Simulation summary

compound	symmetry	case	theory	remark	result	observed
SrIn2O4	Pnma	+2.4% uniaxial strain along [001]	r2SCAN meta-GGA	-	calculated Eg 2.6 eV	unstrained SrIn2O4 (tunnel structure, Pnma): band gap = 3.6 eV
TiNb2CN2	I4/mmm, #139	-	r2SCAN-L	-	average volume per atom 11 A^3/atom	-
Rb2SeSO5	P1, #1	-	DFT (PBEsol)	without LO-TO splitting	highest optical phonon frequency at Γ 1083 cm⁻¹	-
CoPt3Ni4	P4/mmm, #123	-	DFT (PBEsol)	-	formation energy 0.0 eV per atom	-
TiRuCN	R-3m, #166	-	r2SCAN meta-GGA	-	formation energy -0.4 eV per atom	-
HfTaNbIr	F-43m, #216	-	rSCAN	-	N(E) within ~0.2 eV of EF 0.843 states/eV per atom; average electron speed at the Fermi level 3.416 10⁵ m/s	-
SrCaLaTaO6	Cm, #8	-	SevenNet-0 (machine-learned potential)	-	lowest optical phonon frequency at Γ (imaginary shown as negative) 41.61 cm⁻¹	-
CaZnP	C2/m	+1% uniaxial strain along [010]	DFT (PBEsol)	-	average volume per atom 21 A^3/atom	-
ZnSiSe3	R-3, #148	-	r2SCAN meta-GGA	-	static dielectric constant κ 12	-
Ti4RuPd	P4/mmm, #123	-3% biaxial (001) strain at constant perpendicular cell length	HISS	-	lowest optical phonon frequency at Γ (imaginary shown as negative) 117.7 cm⁻¹	-
RbKTl2Au4Te4	C2/m, #12	-	r2SCAN meta-GGA	without LO-TO splitting	highest optical phonon frequency at Γ 149 cm⁻¹	-
BeHgMgTe3	Imm2, #44	-	DFT-LDA	doubtful: it includes the strain energy of another functional's geometry	formation energy -0.4 eV per atom	-
Ba2HfSe4	I4/mmm, #139	-	DFT (PBEsol)	-	average volume per atom 30 A^3/atom	-
Hf2MoPt	Fm-3m, #225	-	v2-sregTM	-	N(E) within ~0.2 eV of EF 0.345 states/eV per atom; average electron speed at the Fermi level 4.243 10⁵ m/s	-
LaTi2Ga4	I4/mmm	-	DFT (PBEsol)	-	average volume per atom 18 A^3/atom	-
Sc2Au3In2	R-3m, #166	at the lattice parameters of Sc2Rh3In2	DFT (PBEsol)	-	phonon contribution to the basal-plane electrical resistivity at 300 K 88.61 micro-ohm cm; e-ph resistivity at 300 K (I ∥ c) 19.85 micro-ohm cm; electron-phonon coupling constant λ 0.742; mean free path of electrons at 300 K 3.600 nm	-
Cd3Hg3Se5Te	P3m1, #156	-	r2SCAN meta-GGA	-	a 4.404 Å; c lattice constant 21.56 Å; density ρ 6.703 g/cm3; nearest-neighbor distance averaged over all atoms 2.678 Å; d_min(Se–first shell) 2.649 Å; maximum first-shell bond length around selenium 2.688 Å	-
Ge3SeS5	P3m1, #156	-	r2SCAN+D3(BJ)	without LO-TO splitting	highest optical phonon frequency at Γ 408 cm⁻¹	-
Y3GaO6	Cmc21, #36	under 12 GPa	r2SCAN meta-GGA	-	a 8.630 Å; b-axis length 10.81 Å; c lattice constant 5.305 Å; density ρ 5.804 g/cm3; nearest-neighbor distance averaged over all atoms 1.997 Å	Y3GaO6 (Cmc21): a = 8.843, b = 11.098, c = 5.398 Å (powder, 295 K, X-ray diffraction, on the paper's own axes)
InNbO4	C2/m, #12	-	DFT (PBEsol)	without LO-TO splitting	highest optical phonon frequency at Γ 882 cm⁻¹	InNbO4 (P2/c): highest zone-centre phonon = 817 cm⁻¹ (powder, Raman spectroscopy)
AlBP2	Pmn21, #31	+2.25% strain applied along the [100] axis	DFT (PBEsol)	-	lowest optical phonon frequency at Γ (imaginary shown as negative) 91.30 cm⁻¹; lattice thermal conductivity (κxx + κyy + κzz)/3 at 300 K 54.86 W m-1 K-1; average κL at 300 K (isotopically pure) 55.51 W m-1 K-1	-
InAl2Sb3	Imm2	-	r2SCAN meta-GGA	-	lowest optical phonon frequency at Γ (imaginary shown as negative) 52.93 cm⁻¹; lattice thermal conductivity (κxx + κyy + κzz)/3 at 300 K 19.01 W m-1 K-1; average κL at 300 K (isotopically pure) 19.23 W m-1 K-1	-
orthorhombic ZrMo2O8	-	-	DFT-LDA	-	calculated Eg 3.1 eV	-
KHClI	Pm, #6	under 2 GPa	DFT (PBEsol)	-	static dielectric constant κ 10	-
CdSe	R3m	-	r2SCAN meta-GGA	-	formation energy -0.8 eV per atom	CdSe (P63mc): formation enthalpy = -144.4 kJ/mol (298 K, third-law analysis of optical vapour pressures and published emf data)
Cs2PdF3Cl	Amm2, #38	-	DFT (PBEsol)	-	incompressibility 16 GPa	-
AuGaS2	P42/m, #84	-	r2SCAN meta-GGA	-	density ρ 4.811 g/cm3; nearest-neighbor distance averaged over all atoms 2.306 Å; a 6.097 Å; c lattice constant 6.144 Å; average of the 4 shortest interatomic distances from the Ga site 2.317 Å	-
Zr4NiGe	I422, #97	-	DFT (PBEsol)	-	incompressibility 125 GPa	-
CsTl2BiF6	R3	-	HSE06 hybrid DFT	doubtful: two programs disagree under PBEsol	c lattice constant 16.86 Å	-
L10 NiFe	P4/mmm, #123	+3% strain applied along the [100] axis	optPBE-vdW	-	N(E) within ~0.2 eV of EF 0.689 states/eV per atom; average electron speed at the Fermi level 4.210 10⁵ m/s; spin polarization near EF -52.87 %; largest local magnetic moment (spin contribution) 2.643 Bohr magnetons; uniaxial tensile stress (negative in compression) 7.487 GPa	unstrained NiFe (alloy, Fm-3m): ordered moment = 2.6 μB (for Fe, neutron diffuse scattering)
Cd2Hg2SeS3	C2, #5	-	HSE06 hybrid DFT	without LO-TO splitting	highest optical phonon frequency at Γ 277 cm⁻¹	-
CaNiAlSi2	I-4m2	-	PBEsol+DMFT	-	largest long-lived d-shell local moment in the paramagnetic state 0.035 Bohr magnetons; maximum instantaneous local moment of a d shell 0.955 Bohr magnetons; quasiparticle mass enhancement 1/Z 1.087	-